Simulation summary

formula  space group  case  method  computed bandgap energy [eV]  experiment
Ba2ZrTiO6  P4/mmm  +3% uniaxial deformation along [001]  DFT (LDA)  1.7  unstrained Ba2ZrTiO6 (alloy, Pm-3m): band gap = 3.3 eV (diffuse reflectance)
LaPd3B  Pm-3m  at p = 8 GPa  DFT-PBEsol  0.0  -
potassium yttrium tetrafluoride  R-3m  applied [0001]–[1-100] shear of +1.5%  HSE06@PBE  9.2  -
1T-PtSSe  -  (0001) biaxial strain, ε = +0.8%  DFT (LDA)  0.0  -
PbGe3  P-4m2  on the lattice of SnGe3  WC  0.0  -
MgB  P63/mmc  -  DFT-r2SCAN  0.0  -
Hg2ClI  I4mm  -  r2SCAN+D3(BJ)  2.0  -
MnCoPd2  Pmmm  (100) biaxial strain, ε = +1.2%  DFT-PBE  0.0  -
MgLaAlO4  I4mm  -  DFT-PBE  2.2  -
InPS4  I-4  -0.75% biaxial strain in the (100) plane  HSE06@PBE  3.4  unstrained InPS4 (I-4): band gap = 3.44 eV
β-beryllium monoxide  -  (001) biaxial strain, ε = +1%  DFT-r2SCAN  8.0  unstrained BeO (wurtzite, P63mc): band gap = 10.6 eV
YAgGe  P-62m  -2% uniaxial deformation along [11-20]  SCAN  0.0  -
α-HgI2  P42/nmc  -  DFT-HSE06  2.1  band gap = 2.1 eV (tetragonal (red), single crystal)
AgIn  P4/mmm  (100) biaxial strain, ε = +1%  r2SCAN+D3(BJ)  0.0  -
Li2AgSb  Cmcm  (001) biaxial strain, ε = +1.6%  DFT (LDA)  0.2  -
NiFe  R-3m  +0.5% uniaxial deformation along [0001]  DFT-PBEsol  0.0  -
HgZn3S4  P3m1  +1.5% (0001) biaxial strain, out-of-plane dimension fixed  HSE06@PBE  1.7  -
Cu2InAlO4  P2/m  (001) biaxial strain, ε = -2.4%  GW (G0W0@PBE)  2.1  -
YAg3B  Pm-3m  -  DFT (LDA)  0.0  -
Zr4S7Se  R3m  -  DFT-PBE  0.4  -
RbPb2I5  I4/mcm  -  DFT-HSE06  2.7  -
In2GaAlAs4  Cm  constrained to the In2GaAlSb4 lattice  revPBE  0.0  -
La2PbHfO6  R-3  at p = 1.5 GPa  HSE06@PBE  3.5  -
rock salt indium monoarsenide  Fm-3m  +0.8% uniaxial deformation along [110]  DFT-PBEsol  0.0  unstrained InAs (sphalerite, F-43m): band gap = 0.36 eV (at Γ)